Within HSE06 hybrid DFT, a substitutional Ge impurity at the Si site (GeSi) in orthorhombic Ti3Si (Cmcm) (1 out of 8) (remark: doubtful: the cells may differ in a second way, such as a distortion that only some of them made, so their differences needn't come from the stated change) is found to have a density of electronic states g(E) within roughly 0.4 eV on either side of the Fermi level of 0.533 states/eV per atom.
A substitutional Mn impurity at the Cu site (MnCu) in wurtzite-stannite MgCu2SiS4 (1 out of 8) was studied in DD-PBE0, where its theoretical width of the largest electronic gap close to E_F equals 1.854 eV, its theoretical ε(lowest unoccupied) − ε(highest occupied) equals 0.879 eV, its M_tot per cell equals 4 Bohr magnetons and its highest spin moment of any atom equals 3.669 Bohr magnetons. Measurements on undoped MgCu2SiS4 (orthorhombic, Pmn21) find a band gap of 3.2 eV.
tetragonal TaRh4Al5(110) (P4/mmm) (thickness t = 6.2 Å) was studied in SG4, where its workfunction equals 4.6 eV.
Within HSE06 hybrid DFT, a free-standing 2D crystal of copper metagermanate is found to have an ionisation energy of 8.2 eV.
Within DFT-LDA, a substitutional Pt impurity at the Au site (PtAu) (site 2 of 4) in trigonal Au4AgCu2Sn5 (P3m1) (1 out of 12) (remark: doubtful: it includes the strain energy of another functional's geometry) is found to have an energy of substitution of -0.8 eV.
A substitutional Hf impurity at the W site (HfW) (site 2 of 2) in hexagonal W4Mo3C7 (P-6m2) (doped with 8.33% hafnium) was studied in r2SCAN meta-GGA, where its unit-cell parameter a equals 2.923 angstrom, its lattice constant c equals 19.83 angstrom, its mean distance between the dopant and its 6 nearest neighbours equals 2.277 angstrom and its volumetric strain based on volume per atom equals 0.947 %.
A slab model of the (10-10) surface of Zr8NO2 (≈12-Å-thick layer with the outermost O substituted by Se, indices in the ordered crystal's lattice basis) was studied in HSE06 hybrid DFT, where its workfunction equals 3.3 eV.
A neutral Ga vacancy (site 2 of 5) in Ga5AlP2As4 (P3m1) (36-atom cell) was studied in r2SCAN meta-GGA, where its mean outward NN displacement Δr around the defect equals -0.119 angstrom and its greatest distance moved by any host atom equals 0.295 angstrom.
Within r²SCAN+D3(BJ), monoclinic Ga3TeSeS (Cm) is found to have a directionally averaged hole effective mass (harmonic mean) of 0.396 m_0.
Zn2GaNO2 (Cmc21) was studied in r²SCAN+D4, where its directionally averaged hole effective mass (harmonic mean) equals 0.666 m_0.
Within r2SCAN meta-GGA, La2PoTe (P4/mmm) is found to have a density of electronic states g(E) within roughly 0.4 eV on either side of the Fermi level of 0.697 states/eV per atom and a formation energy referenced to the Fm-3m phases of LaPo and LaTe of 7.558 meV per atom.
S substituting for Te (site 2 of 5) in In7Te10 (R32) (1 in 20) was studied in DFT (PBEsol), where its theoretical width of the largest electronic gap close to E_F equals 0.836 eV and its theoretical ε(lowest unoccupied) − ε(highest occupied) equals 0.836 eV.
The neutral Ge vacancy (VGe) in monoclinic In2GeSiO7 (Cm) (cell size N_atoms = 44) was studied in DFT (PBEsol), where its theoretical ε(lowest unoccupied) − ε(highest occupied) equals 0.079 eV.
Within r²SCAN+D3(BJ), a neutral C vacancy (site 4 of 6) in VSiC2 (P3m1) (48-atom cell) is found to have a density of electronic states g(E) within roughly 0.4 eV on either side of the Fermi level of 0.391 states/eV per atom.
Within WC, tetragonal Ti5Zn2Al (I4/mmm) (remark: doubtful: it includes the strain energy of another functional's geometry) is found to have a ΔH_f of -0.3 eV per atom.
Within HSE06 hybrid DFT, tetragonal CoNi4(101) (I4/m) (thickness t = 8.8 Å) is found to have a total magnetic moment per atom of 1.1 μB/atom.
A neutral Co-on-Li antisite in Na2LiCoH6 (P-3m1) (60-atom cell) was studied in DFT (PBEsol), where its theoretical width of the largest electronic gap close to E_F equals 0.654 eV and its theoretical ε(lowest unoccupied) − ε(highest occupied) equals 0.654 eV.
Within r2SCAN meta-GGA, tetragonal Ga5NP4 (I-4) is found to have a directionally averaged hole effective mass (harmonic mean) of 0.284 m_0.
The (100) surface of V3Mo4 (I4/mmm) (6.1 Å film) was studied in r2SCAN meta-GGA, where its mean distance to the closest neighbouring atom equals 2.483 angstrom, its film thickness t from the outermost nuclear positions equals 5.066 angstrom and its shortest interatomic contact equals 2.403 angstrom.
Within HSE06 hybrid DFT, a substitutional C impurity at the B site (CB) (5-fold site) in orthorhombic cesium octahydridotriborate (Cmcm) (1 out of 18) is found to have a theoretical width of the largest electronic gap close to E_F of 2.648 eV, a theoretical ε(lowest unoccupied) − ε(highest occupied) of 2.648 eV, a M_tot per cell of 1 Bohr magnetons and a highest spin moment of any atom of 0.083 Bohr magnetons.
Within vdW-DF-cx, tetragonal Sr2Pt4Zn3Ga (P-4m2) is found to have a density of electronic states g(E) within roughly 0.4 eV on either side of the Fermi level of 0.336 states/eV per atom.
Within optPBE-vdW, the (010) surface of Al2BAs3 (Imm2) (11.4 Å film) is found to have a theoretical VBM–CBM gap of 0.6 eV.
The neutral Fe vacancy (VFe) in tetragonal Cr2FeRhN (P4/mmm) (30 atoms per supercell, pure elements as reference) was studied in r2SCAN meta-GGA (remark: doubtful), where its formation energy equals 1.1 eV.
Within r²SCAN-L, cubic monostrontium ruthenate is found to have a density of electronic states g(E) within roughly 0.4 eV on either side of the Fermi level of 0.359 states/eV per atom, a spin polarization around the Fermi energy of -32.79 % and a highest spin moment of any atom of 1.394 Bohr magnetons. In the lab, SrRuO3 (Pnma) shows an ordered moment of 1.4 μB (for Ru, neutron powder diffraction).
The (100) surface of Mg2In5Bi (Pbam) (6.8 Å film) was studied in DFT (PBEsol) (remark: doubtful: the cells may differ in a second way, such as a distortion that only some of them made, so their differences needn't come from the stated change), where its workfunction equals 4.1 eV.
Within DFT-LDA, cubic Ba4CaTa3O12 (Im-3m) (remark: doubtful: it includes the strain energy of another functional's geometry) is found to have a ΔH_f of -3.4 eV per atom.
Within MN12-SX, orthorhombic Sr3AsSb (Pmmn) is found to have a theoretical width of the largest electronic gap close to E_F of 1.505 eV and a theoretical ε(lowest unoccupied) − ε(highest occupied) of 1.505 eV.
The neutral Rh vacancy (VRh) in cubic RhPd3 (Pm-3m) (in the rhodium-rich limit, using a cell of 32 atoms) was studied in BEEF-vdW, where its formation energy equals 1.0 eV.
A substitutional Cu impurity at the Pt site (CuPt) in tetragonal ZrPt2Ag (I4/mmm) (1 out of 16) was studied in r2SCAN meta-GGA, where its unit-cell parameter a equals 4.094 angstrom, its lattice constant c equals 7.986 angstrom, its mean distance between the dopant and its 12 nearest neighbours equals 2.854 angstrom and its volumetric strain based on volume per atom equals -0.370 %.
A substitutional Cu impurity at the Mn site (CuMn) in cubic MnHg3Se4 (P-43m) (1 out of 4) was studied in r2SCAN meta-GGA, where its density of electronic states g(E) within roughly 0.4 eV on either side of the Fermi level equals 0.209 states/eV per atom, its spin polarization around the Fermi energy equals 54.23 %, its M_tot per cell equals 14 Bohr magnetons and its highest spin moment of any atom equals 4.321 Bohr magnetons.
tetragonal CaLa4Zn5(110) (P4/mmm) (thickness t = 10.4 Å) was studied in r2SCAN meta-GGA, where its workfunction equals 2.9 eV.
A substitutional S impurity at the O site (SO) (site 3 of 4) in triclinic Na2H2Ni3P2O10 (P-1) (1 out of 20) was studied in DFT-LDA, where its M_tot per cell equals 12 Bohr magnetons and its highest spin moment of any atom equals 1.561 Bohr magnetons.